Simulation summary

| compound | symmetry | system | theory | bulk elastic modulus [GPa] | experimental value |
|---|---|---|---|---|---|
| cubic RhCu$_3$ | Pm$\bar{3}$m, No. 221 | - | PET-OMAD-S (machine-learned potential) | 180 | - |
| trigonal ordered HgS$_{0.5}$Te$_{0.5}$ | P3m1, No. 156 | - | DFT-PBEsol | 48 | - |
| rock-salt BaS | Fm-3m | at 1.5 GPa | DFT-PBEsol | 53 | BaS (Fm-3m): bulk modulus = 55.1 GPa (powder, isothermal, pressure derivative assumed 5.5, static compression) |
| In2AlP2As | I-4m2 | - | DFT (LDA) | 74 | - |
| NbV2B6 | R-3m | - | DFT-PBEsol | 297 | - |
| hexagonal ZnLi$_7$ | P$\bar{6}$m2, No. 187 | - | DFT-PBEsol | 19 | - |
| tetragonal BInN$_2$ | I$\bar{4}$2d, No. 122 | - | PET-OMAD-S (machine-learned potential) | 222 | - |
| tetragonal AuLaSb$_2$ | P4/nmm, No. 129 | - | PET-OMAD-S (machine-learned potential) | 69 | - |
| Co2P | Fm-3m | - | DFT-PBEsol | 248 | - |
| cubic ordered HgTe$_{0.25}$S$_{0.75}$ | P$\bar{4}$3m, No. 215 | - | DFT-PBEsol | 54 | - |
| cubic BN | - | - | GFN1-xTB (tight binding) | 390 | bulk modulus = 369 GPa (cubic) |
| cubic PbTe | Fm$\bar{3}$m, No. 225 | on the lattice of BaTe | DFT (LDA) | 14 | unstrained PbTe (cubic, Fm-3m): bulk modulus = 41 GPa (293 K, polycrystal average from single-crystal data) |
| γ''-NbNi3 | I4/mmm | - | PET-OMAD-S (machine-learned potential) | 211 | - |
| rock-salt KH | - | - | DFT-PBEsol | 15 | bulk modulus = 15.6 GPa (powder, high-pressure X-ray diffraction) |
| tetragonal ordered Sc$_{0.25}$Ga$_{0.25}$Al$_{0.5}$N | P4mm, No. 99 | +1% uniaxial strain along [001] | DFT-PBEsol | 225 | - |
| rock-salt LiF | - | - | PET-OMAD-S (machine-learned potential) | 86 | bulk modulus = 66.5 GPa (powder, equation-of-state fit, energy-dispersive X-ray diffraction) |